Calculations on ZrLiSiAs in P4/nmm with r2SCAN yield a volume per atom of 16.7 Å3/atom. Calculations on kesterite silver zinc tin sulfide with r²SCAN with independent particles and r²SCAN's gap, at long wavelengths yield a Δn(ω→0) in the IPA of 0.025 and a long-wavelength refractive index (IPA) of 2.68. Calculations on PbICl3 in C2/m with r²SCAN+rVV10 (remark: without LO-TO splitting) yield a top zone-centre optical mode of 278 cm-1. With HSE06, we obtain for mercury tungstate in C2/c a volume per atom of 14.0 Å3/atom. In the lab, HgWO4 (C2/c) shows a volume of 13.47 Å³/atom (295 K, diffraction). With r2SCAN, we obtain for TiThBa$_{2}$O$_{6}$ in R-3 a volume per atom of 15.4 Å3/atom. With r²SCAN+rVV10, we obtain for Bi$_{13}$O$_{20}$ in P23 (without spin polarization) an enthalpy of formation of -1.31 eV/atom. Calculations on SnK$_{2}$O$_{2}$ in Pbcn with r2SCAN yield an enthalpy of formation of -1.54 eV/atom. With r2SCAN, we obtain for yttrium sulfide in R-3c a volume per atom of 25.4 Å3/atom. As measured, Y2S3 (P21/m) has a volume of 23.57 Å³/atom (293 K, diffraction).